compound; space group; method; result; observed
triclinic SnHgNa2S4; P-1; r2SCAN; formation energy -0.77 eV atom⁻¹; -
orthorhombic CrMnO4; Cmcm; PBE+U; mean atomic volume 13.6 Å3/atom; volume 12.84 Å³/atom (298 K, diffraction)